Experimentally, Ge2ON2 (Cmc21) has a volume of 13.68 Å³/atom (diffraction).
Q: What does r²SCAN give for hexagonal Ge$_{2}$ON$_{2}$ in P-62m?
A: The volume is 17.1 Å³/atom.

Task: estimate the r2SCAN+rVV10 result for monoclinic K$_{2}$PrSbS$_{4}$ in Cm.
Answer: density 3.60 g/cm³ and energy above competing phases 38 meV/atom

Task: estimate the r2SCAN+U result for tetragonal Cs$_{4}$NiO$_{4}$ in I-4 (remark: the magnetic order is undecided).
Answer: largest atomic moment 1.25 μB and magnetisation 0.11 T

Task: estimate the HSEsol result for CuTiO3 in P-1.
Answer: computed least direct gap 3.52 eV, density 5.19 g/cm³ and energy above competing phases 28 meV/atom

Q: What does r2SCAN+rVV10 give for triclinic Na$_{5}$AgP$_{6}$O$_{18}$ in P1?
A: The magnetic moment is 0.00 μB/atom.

Q: What does r²SCAN give for cubic Zr$_{3}$Al$_{3}$N in Fd-3m?
A: The magnetic moment is 0.00 μB/atom.

Q: What does r²SCAN give for ZrNb2 in P4/nmm?
A: The spread of the superconducting gap over the Fermi surface in r2SCAN, with any correction for spin-orbit coupling is 22 %, the London penetration depth without defects in r2SCAN, with any correction for spin-orbit coupling is 56 nm, the coherence length without defects in r2SCAN, with any correction for spin-orbit coupling is 9 nm, the product of λ and the phonons' mean square energy in r2SCAN, with any correction for spin-orbit coupling is 325 meV² and the logarithmic mean energy of the phonons that couple is 10.1 meV.

Q: What does DD-r2SCANH with spin-orbit coupling give for orthorhombic OsIrAlSi$_{3}$ in Aea2?
A: The computed band gap is 1.22 eV.

Task: estimate the r²SCAN result for orthorhombic MgAlF$_{5}$ in Immm.
Answer: density 3.07 g/cm³, energy above competing phases 46 meV/atom and cohesive energy 5.19 eV/atom

Q: What does HSE06 give for orthorhombic Be$_{5}$Si$_{2}$N$_{6}$ in Pmm2?
A: The volume is 7.6 Å³/atom.

Q: What does r2SCAN+rVV10, with independent particles give for Ga8Bi3Sb5 in P-4?
A: The film's extinction coefficient k at 365 nm is 2.47 and the film's refractive index n at 365 nm is 4.07.

Q: What does Boltzmann equation in PET-MAD, on a structure that the potential relaxed and DFT didn't give for rhombohedral NaBe$_{6}$Al$_{4}$SbO$_{15}$ in R3m (temperature: 300, grain: 20)?
A: The share of the lattice thermal conductivity that is tunnelling between modes at 300 K by the Boltzmann equation in a learned potential is 4.61 %, the share of the heat-carrying phonons' scattering that is by four-phonon collisions at 300 K by the Boltzmann equation in a learned potential is 4.1 %, the free path beyond which half of the heat is carried at 300 K by the Boltzmann equation in a learned potential is 78.0 nm, the lattice thermal conductivity along a at 300 K by the Boltzmann equation in a learned potential is 13.93 W/(m K), the lattice thermal conductivity along b at 300 K by the Boltzmann equation in a learned potential is 13.93 W/(m K) and the lattice thermal conductivity along c at 300 K by the Boltzmann equation in a learned potential is 10.55 W/(m K).

Task: estimate the r2SCAN+U result for monoclinic Sr$_{2}$V$_{3}$O$_{9}$ in Cc.
Answer: shear modulus 40 GPa and Young's modulus 104 GPa

Task: estimate the r²SCAN result for cubic GeF$_{3}$ in Pm-3m.
Answer: magnetic moment 0.00 μB/atom

Task: estimate the DD-r2SCANH result for cubic LiMg$_{6}$ScO$_{8}$ in Fm-3m.
Answer: computed band gap 8.62 eV

Task: estimate the PBEsol result for Sn5SiO3 in P21.
Answer: density 4.99 g/cm³, energy above competing phases 104 meV/atom and states at Fermi level 0.01 per eV per atom

Q: What does r²SCAN give for rhombohedral ZnAlAsSe in R3m?
A: The bulk modulus is 70 GPa.

Task: estimate the r2SCAN+rVV10 result for PdV2S6 in C2/m.
Answer: magnetic moment 0.00 μB/atom

Q: What does ensemble Monte Carlo (on r2SCAN's valleys corrected by HSE06) give for cubic ordered Mg$_{0.125}$Zn$_{0.875}$Se in F-43m?
A: The mean velocity of electrons over their first 50 nm at 100 kV/cm is 3.23 10⁷ cm/s and the drift velocity of electrons at 100 kV/cm is 1.02 10⁷ cm/s.

Task: estimate the PBEsol result for hexagonal MoReN in P6$_{3}$mc.
Answer: formation energy -0.34 eV/atom

Q: What does r2SCAN, from the optical spectrum give for orthorhombic YWC$_{2}$ in Pnma?
A: The plasma energy of the free electrons is 3.23 eV.

Q: What does r²SCAN give for cubic Sc$_{3}$ZrN$_{4}$ in Pm-3m?
A: The formation energy is -2.17 eV/atom.

Q: What does HSE06 give for Th2GeO6 in Ccce?
A: The magnetic moment is 0.00 μB/atom.

Task: estimate the r²SCAN result for tetragonal SrCuBS$_{4}$ in I4/mcm.
Answer: volume 22.2 Å³/atom